compound; space group; system; theory; remark; result; experiment
Ag5Al; P-62m; -; rev-vdW-DF2; doubtful: it includes the strain energy of another functional's geometry; formation energy -0.04 eV per atom; -
RbLiWO4; I-4; -3.6% uniaxial strain along [001]; PBEsol; -; cell volume per atom 18.2 Å³ per atom; -
hexagonal BaCu3B2; P6/mmm; -; HSE06; -; computed band gap 0.00 eV; -
hexagonal Sr2CaI6; P-62m; -; PBEsol; doubtful: the cell and its end members may not have kept one structure; energy of mixing ΔE_mix (reference states: SrI2 and CaI2, both in space group P-62m) -9.383 meV atom⁻¹; -
tetragonal MgAuCu2; I4/mmm; -; LDA; -; formation energy -0.24 eV per atom; -
tetragonal LaAuGa6; P4/mmm; -; r2SCAN; -; electrical resistivity at 300 K 20.0 μΩ·cm; -
hexagonal CdSnSSe; P-6m2; -; PBEsol+U; -; lowest Γ-point phonon frequency excluding acoustic modes (imaginary reported as negative) 34.61 cm⁻¹; -
orthorhombic Zn7S3Te4; Imm2; -; r2SCAN; without LO-TO splitting; maximum zone-center phonon frequency (no LO-TO splitting) 322 cm⁻¹; -
trigonal Cd2ZnSe2Te; P3m1; -; PBEsol; -; "orientationally averaged effective hole mass (harmonic average) 0.153 m0; G_Hill 18.11 GPa; Young's modulus E in the Hill approximation 48.67 GPa; c11 81.06 GPa; c12 39.36 GPa"; -
InAl2NP2; P3m1; at 4 GPa; HSE06; -; computed band gap 0.97 eV; -
rhombohedral GeSi8C; R3m; -; HSE06; -; compression modulus 103 GPa; -
HfTiO4; P-421m; -; LAK; -; computed band gap 2.83 eV; HfTiO4 (orthorhombic, Pbcn): optical gap = 3.42 eV (film, annealed, indirect allowed transition, XPS Hf:Ti 0.38:0.62, optical absorption)
tetragonal Sc3Au2Zn; P4/mmm; -; PBEsol; -; "theoretical density 8.860 g/cm3; average distance from each atom to its closest neighbor 2.880 angstrom; cell length a 3.350 angstrom; unit-cell edge length c 9.926 angstrom; Au-site bond length averaged over the 8 nearest neighbours 2.901 angstrom"; -
rhombohedral In3Al2PSb4; R3m; +2% isotropic strain within the (0001) plane; PBEsol; -; cell volume per atom 31.3 Å³ per atom; -
orthorhombic Ga2Al2PAs3; Pmm2; -; r2SCAN; -; computed lowest direct bandgap 1.685 eV; -
tetragonal LiAgGa2S4; I-42m; +2.4% isotropic strain within the (001) plane; SevenNet-l3i5 (machine-learned potential); -; "elastic strain energy 5.147 meV atom⁻¹; average of the two in-plane principal stresses (tension taken as positive) 1.601 GPa"; -
trigonal In3NAsSb; P3m1; -; PBEsol; -; lowest Γ-point phonon frequency excluding acoustic modes (imaginary reported as negative) 27.86 cm⁻¹; -
LaSeF; P4/nmm; on the lattice of LaSF; SOGGA; -; computed band gap 0.70 eV; unstrained LaSeF (P4/nmm): band gap = 2.3 eV (powder, diffuse reflectance)
rhombohedral TlGaF6; R-3; -; BLYP; -; cell volume per atom 14.6 Å³ per atom; -
LaLuCu2O2S2; P4mm; -; MACE-MPA-0+D3(BJ) (machine-learned potential); -; "c44 12.63 GPa; Poisson's ratio (Voigt–Reuss–Hill average) 0.357; polycrystalline longitudinal sound velocity 4.313 km/s; transverse sound velocity vt of the polycrystalline aggregate 2.032 km/s; Debye temperature (elastic) 276.4 K"; -
Cs3Rb3Cl2Br4; C2; -; r2SCAN; -; cell volume per atom 43.2 Å³ per atom; -
tetragonal CoAuSn4; P4/mmm; -; PBEsol; -; electronic density of states near the Fermi level (within about 0.4 eV) 0.505 states/eV per atom; -
tetragonal CuNb2Sb3; P-4m2; -; HSE06; -; cell volume per atom 19.5 Å³ per atom; -
rhombohedral InAl4AsSb4; R3m; -; BEEF-vdW; -; formation energy -0.17 eV per atom; -
cubic Re2CoGa; F-43m; -; OFR2; -; computed band gap 0.00 eV; -
rhombohedral Sc2GaAl2N5; R-3m; -; PBEsol; -; formation energy -1.34 eV per atom; -
trigonal Sn2Cd4SeTe5; P3m1; -; PET-MAD-S 1.6 (machine-learned potential); -; lowest Γ-point phonon frequency excluding acoustic modes (imaginary reported as negative) 20.98 cm⁻¹; -
trigonal FeMo3Al2; P3m1; -; r2SCAN; not the ground state; formation energy -0.09 eV per atom; -
orthorhombic PdNiB2; Pmn21; -; optB86b-vdW; -; electronic density of states near the Fermi level (within about 0.2 eV) 0.398 states/eV per atom; -
trigonal MgPbSe2; P-3m1; -; optB88-vdW; -; compression modulus 52 GPa; -
monoclinic InTaO4; -; +0.5% isotropic strain within the (001) plane; PET-OMat-S (machine-learned potential); -; "elastic strain energy 0.509 meV atom⁻¹; average of the two in-plane principal stresses (tension taken as positive) 1.298 GPa"; -
monoclinic Cs2SrMg2S4; C2/m; -1.6% isotropic strain within the (001) plane; PBEsol; -; lowest Γ-point phonon frequency excluding acoustic modes (imaginary reported as negative) 40.92 cm⁻¹; -